Co<sub>5</sub>NiS<sub>8</sub> (No. 216) by r²SCAN -> unit-cell parameter a 9.284 Å
Sn3O4 (P21/c) by DFT-LDA -> computed largest spacing between adjacent energy levels near the Fermi level 1.770 eV, computed highest occupied to lowest unoccupied eigenvalue gap 1.770 eV; vs lab value: Sn3O4 (P21/c): band gap 2.46 eV (powder, nanostructure, UV-vis diffuse reflectance)
Rh<sub>2</sub>ZnGe(110) surface (No. 225), 6.3 Å thick film by HSE12s -> work function 4.62 eV
Nb2RhS6, neutral S vacancy (site 1 of 3) in a sheet, 45-atom cell by mBEEF -> DOS within ~0.4 eV of E<sub>F</sub> 0.225 states/eV per atom